PBEsol predicts that a (110)-oriented Co1 Fe2 Mn1 surface (P4mm, tetragonal) (film 5.9 angstroms in thickness) has a workfunction of 4.9 eV.
PBEsol predicts that a neutral O vacancy (next to 3 Ge) in GeSnO4 (Pmn21) (24-atom cell) has a computed widest band gap in the vicinity of the Fermi level of 0.287 eV and a computed ε(lowest unoccupied) − ε(highest occupied) of 0.287 eV.
LDA gives Te replacing As (TeAs) in Ag4 As1 Sb1 Sr1 (R3m, rhombohedral) (1 of 4 replaced) a mean density of states in a window of roughly ±0.4 eV centred on E_F of 0.179 states/eV per atom.
r²SCAN predicts that Pt1 Si1 Zr1 (Pnma, orthorhombic) has a lattice parameter a of 6.633 Å, a lattice constant b of 3.913 Å and a unit cell dimension c of 7.564 Å. In the lab, Pt1 Si1 Zr1 (Pnma) shows a = 6.597, b = 3.902, c = 7.539 Å (quoted from experiment, on the paper's own axes).
PBE+D3(BJ) gives a free-standing 2D crystal of ordered SnS₀.₇₅Se₁.₂₅ (Pm, monoclinic) (1-layer) (remark: doubtful) an electron affinity χ of 5.2 eV.
optB88-vdW predicts that Sb replacing Te (SbTe) in ordered PtS₀.₅SeTe₀.₅ (Pm, monoclinic) (1 of 4 replaced) (remark: doubtful: it relaxed to a cell whose proportions differ from the given one's by over 8%) has a substitution energy of 0.2 eV.
PBEsol predicts that a (10-10)-oriented ordered Hf₀.₅Zr₀.₅ surface (R-3m, rhombohedral) (film 6.3 angstroms in thickness) has a surface energy of 1.8 J/m².
r²SCAN gives beta-Al₂TiO₅ (Cmcm, orthorhombic) a lattice parameter a of 3.592 Å, a lattice constant b of 9.347 Å, a unit cell dimension c of 9.670 Å, a volumetric mass density of 3.720 g/cm^3, a mean nearest-neighbor separation of 1.849 Å and an average distance from Ti to its 6 nearest neighbors of 1.973 Å. Experimentally, Al2TiO5 (Cmcm) has a = 3.593, b = 9.431, c = 9.637 Å (orthorhombic pseudobrookite type, powder, 300 K, Cmcm setting, time-of-flight neutron diffraction, on the paper's own axes) and a density of 3.77 g/cm³ (theoretical density).
PBE+D3(BJ) predicts that a (11-20)-oriented Ag1 Br2 Cu1 surface (R3m, rhombohedral) (film 6.1 angstroms in thickness) has an electron affinity χ of 4.0 eV.
MACE-MPA-0 (machine-learned potential) predicts that Co1 Fe3 Ni1 Pd1 (Amm2, orthorhombic) (remark: without LO-TO splitting) has an ω_max(Γ) of 221 1/cm.
PBE predicts that ordered Hf₀.₅Zr₀.₅N (P-6m2, hexagonal) (remark: doubtful: it includes the strain energy of another functional's geometry) has a ΔE_f of -1.7 eV/atom.
PBEsol gives the (100) surface of Pt3Au2Cu (C2/m) (12.7 Å film) a workfunction of 5.4 eV.
PBEsol predicts that Ga replacing Al (GaAl) (site 1 of 4) in Al2 In1 N3 (P3m1, trigonal) (1 of 12 replaced) has a lattice parameter a of 3.248 Å, a unit cell dimension c of 15.91 Å, an average distance from the impurity site to the 4 nearest atoms of 1.983 Å and a change in average atomic volume of 0.445 %.
PBEsol predicts that a (11-20)-oriented ordered Ta₀.₅Nb₀.₅N surface (P-6m2, hexagonal) (film 7.3 angstroms in thickness) has a mean nearest-neighbor separation of 2.129 Å, a film thickness measured between the outermost atomic centers of 5.692 Å and a smallest interatomic separation of 2.036 Å.
r²SCAN gives a neutral missing Re atom (VRe) (site 3 of 3) in B3 Re7 (P6₃mc, hexagonal) (supercell size: 40 atoms, chemical potential limit: Re-rich) a defect formation energy of 2.0 eV.
r²SCAN gives I substituting for Se (next to 2 Sn and 1 Ti) in a sheet of ZrTiSnSe6 (8.33% I) (remark: doubtful) a workfunction of 5.4 eV.